{"compound": "copper aluminum sulfide (CuAlS₂)", "space_group": "No. 194", "method": "PBEsol", "ΔE_f [eV per atom]": -0.73}
{"compound": "ZrSi₇C₈", "space_group": "No. 156", "method": "r2SCAN", "electron effective mass [m_e]": 0.36}
{"compound": "ordered PbGe₀.₅Sn₀.₅", "space_group": "No. 115", "method": "LDA", "average DOS within approximately ±0.2 eV of the Fermi level [states/eV per atom]": 0.186, "mean Fermi speed [10⁵ m/s]": 6.694}
{"compound": "Ni", "space_group": "No. 139", "system": "at a pressure of 8 GPa", "experiment": "Ni (Fm-3m) at ambient pressure: ordered moment 0.62 μB (for Ni, neutron scattering)", "method": "r2SCAN", "average DOS within approximately ±0.2 eV of the Fermi level [states/eV per atom]": 1.014, "mean Fermi speed [10⁵ m/s]": 4.189, "electron spin polarization in an energy window around E_F [%]": -71.77, "highest spin magnetic moment among all atomic sites [μ_B]": 0.631}
{"compound": "Ga₄B₃P₇", "space_group": "No. 8", "system": "+3% strain applied along the [001] axis", "method": "PET-OMAD-S (machine-learned potential)", "E(ε) − E(0) [meV per atom]": 9.259, "σ (uniaxial, tension positive) [GPa]": 5.979}
{"compound": "Cd2HgZnS4", "space_group": "P3m1", "method": "SevenNet-0 (machine-learned potential)", "remark": "without LO-TO splitting", "maximum zone-center phonon frequency (no LO-TO splitting) [1/cm]": 290}
{"compound": "ordered Si₀.₃₇₅Ge₀.₆₂₅", "space_group": "No. 8", "method": "PET-MAD-S 1.6 (machine-learned potential)", "ΔE_f [eV per atom]": 0.02}
{"compound": "ordered Sn₀.₁₂₅Si₀.₈₇₅C", "space_group": "No. 6", "system": "shear strain of +1.5% between the [010] and [100] directions", "method": "LDA", "hole conductivity effective mass (directional harmonic mean) [m_e]": 0.673}
{"compound": "Hf2SnO6", "space_group": "P-3m1", "method": "PBE", "atomic volume [Å^3/atom]": 11.1}
{"compound": "ordered In₀.₅Ga₀.₅As", "space_group": "No. 5", "system": "P4̄m2 ordered phase", "method": "PET-OMAD-S (machine-learned potential)", "atomic volume [Å^3/atom]": 25.4}
{"compound": "InGa3SbAs3", "space_group": "Pmm2", "method": "PBE", "ΔE_f [eV per atom]": -0.24}
{"compound": "MnPtNi₂ intermetallic", "space_group": "No. 65", "method": "MACE-MPA-0 (machine-learned potential)", "remark": "not the ground state", "bulk modulus K [GPa]": 197}
{"compound": "low-temperature 2H-MnBaO₃", "system": "+0.5% strain applied along the [0001] axis", "experiment": "unstrained MnBaO3 (P63cm): volume 13.46 Å³/atom (diffraction)", "method": "MACE-MPA-0 (machine-learned potential)", "atomic volume [Å^3/atom]": 14.7}
{"compound": "HfTiCN", "space_group": "No. 123", "method": "PBEsol", "average DOS within approximately ±0.2 eV of the Fermi level [states/eV per atom]": 0.279, "mean Fermi speed [10⁵ m/s]": 6.936, "Voigt–Reuss–Hill shear modulus [GPa]": 199.6, "Hill Young's modulus E_H [GPa]": 482.6, "elastic constant C11 [GPa]": 558.1, "elastic constant C12 [GPa]": 189.3}
{"compound": "IrPt intermetallic", "space_group": "No. 166", "method": "r2SCAN", "average DOS within approximately ±0.2 eV of the Fermi level [states/eV per atom]": 1.226, "mean Fermi speed [10⁵ m/s]": 5.188}
{"compound": "SnGeSi", "space_group": "No. 156", "method": "PBE", "average DOS within approximately ±0.2 eV of the Fermi level [states/eV per atom]": 0.042}
{"compound": "sodium tin arsenide (NaSn₂As₂)", "space_group": "No. 166", "system": "+0.75% (0001) biaxial strain", "experiment": "unstrained NaSn2As2 (R-3m): volume 25.55 Å³/atom (diffraction)", "method": "r2SCAN", "atomic volume [Å^3/atom]": 26.2}
{"compound": "ytterbium aluminum antimonide (YbAl₂Sb₂)", "space_group": "No. 164", "method": "PBEsol", "average DOS within approximately ±0.2 eV of the Fermi level [states/eV per atom]": 0.273}
{"compound": "rutile HfO₂", "method": "LDA", "frequency of the lowest Γ-point optical mode (negative values denote imaginary frequencies) [1/cm]": 97.72}
{"compound": "lead hafnium tin oxide (Pb₂HfSnO₆)", "space_group": "No. 123", "method": "LDA", "remark": "doubtful", "hole conductivity effective mass (directional harmonic mean) [m_e]": 0.471}
{"compound": "scandium indium aluminum nitride (Sc₃InAl₂N₆)", "space_group": "No. 156", "system": "at a pressure of 2 GPa", "method": "PBEsol", "frequency of the lowest Γ-point optical mode (negative values denote imaginary frequencies) [1/cm]": 94.25}
{"compound": "cobalt vanadium ruthenium oxide (CoV₂RuO₆)", "space_group": "No. 146", "system": "-1% (0001) biaxial strain", "method": "r2SCAN", "remark": "doubtful", "net magnetic moment μ [Bohr magnetons per atom]": 0.50}
{"compound": "ordered In₀.₅Ga₀.₂₅Al₀.₂₅P", "space_group": "No. 8", "method": "PBE+D3(BJ)", "theoretical minimum direct band gap [eV]": 1.280}
{"compound": "tantalum oxide (Ta₂O₅)", "space_group": "No. 65", "system": "(100) biaxial strain, ε_∥ = +1%, ε_⊥ = 0", "method": "PBE+rVV10L", "remark": "doubtful", "electron effective mass [m_e]": 0.41}
{"compound": "TlSbS₃", "space_group": "No. 62", "method": "PBEsol", "average DOS within approximately ±0.4 eV of the Fermi level [states/eV per atom]": 0.315}
{"compound": "fluorite CaF₂", "system": "(001) biaxial strain, ε_∥ = +1%, ε_⊥ = 0", "method": "PW91", "hole conductivity effective mass (directional harmonic mean) [m_e]": 2.050}
{"compound": "aluminum gallium arsenide (Al₅GaAs₆)", "space_group": "No. 157", "method": "r2SCAN", "ΔE_f [eV per atom]": -0.60}
{"compound": "Mo₃TiS₄Se₄", "space_group": "No. 6", "method": "PBE+D3(BJ)", "average DOS within approximately ±0.4 eV of the Fermi level [states/eV per atom]": 0.297}
{"compound": "L10 NiCo", "system": "at a pressure of 15 GPa", "method": "rev-vdW-DF2", "frequency of the lowest Γ-point optical mode (negative values denote imaginary frequencies) [1/cm]": 218.2}
{"compound": "RuPtAg₂Al₈ intermetallic", "space_group": "No. 5", "system": "in the RuPtCu₂Al₈ lattice", "method": "r2SCAN", "theoretical electronic band gap [eV]": 0.00}
{"compound": "AuCu5Sn6", "space_group": "C2/m", "system": "+1% uniaxial strain along [100]", "method": "PBE", "atomic volume [Å^3/atom]": 20.2}
{"compound": "ordered Sn₀.₂₅Ge₀.₂₅Si₀.₅O₂", "space_group": "No. 5", "system": "+0.8% strain applied along the [100] axis", "method": "PBEsol", "theoretical minimum direct band gap [eV]": 3.376}